Calculated properties

Within HSE06, Cu2B2SeS3 [#5] is found to have an average volume per atom of 14.8 Å³ per atom. Ni17LaCa [#160] was studied in r²SCAN, where its average volume per atom equals 12.6 Å³ per atom. V15SbSi8O56 [#146] was studied in r²SCAN, where its average volume per atom equals 13.5 Å³ per atom. FeTbSi2 [#63] was studied in r²SCAN, where its average volume per atom equals 16.8 Å³ per atom. Ni15PdSi8O32 [C2/m] was studied in r²SCAN+U, where its average volume per atom equals 9.4 Å³ per atom. Ca2Pd6Sb [R-3m] was studied in r²SCAN, where its average volume per atom equals 19.1 Å³ per atom. Within r²SCAN, Ag8Au(BC4N4)7(CN)4 [Cm] is found to have an average volume per atom of 18.4 Å³ per atom. Within r²SCAN+rVV10, IrNb [#123] is found to have an average volume per atom of 15.7 Å³ per atom. Measurements on it find a volume of 15.67 Å³/atom (diffraction). Au2Ge [Cmmm] was studied in r²SCAN, where its average volume per atom equals 22.3 Å³ per atom. Within r²SCAN+rVV10, PbCaTe2 [#123] is found to have an average volume per atom of 33.2 Å³ per atom. Within HSE06, SrCs4H6 [#167] is found to have an average volume per atom of 28.8 Å³ per atom. TaSmN2 [#62] was studied in r²SCAN, where its average volume per atom equals 13.1 Å³ per atom. Within r²SCAN, Ni8Co4Fe [#87] is found to have an average volume per atom of 10.7 Å³ per atom. K2Th2Se5 [Cmce] was studied in r²SCAN+rVV10, where its average volume per atom equals 29.2 Å³ per atom. Within r²SCAN, Ag16PbMg7O32 [I-4] (no spin) is found to have an average volume per atom of 11.6 Å³ per atom. Within r²SCAN+rVV10, Y2Ge2O7 (yttrium pyrogermanate) [#11] is found to have an average volume per atom of 13.5 Å³ per atom. As measured, Y2Ge2O7 (P43212) has a volume of 13.01 Å³/atom (295 K, diffraction).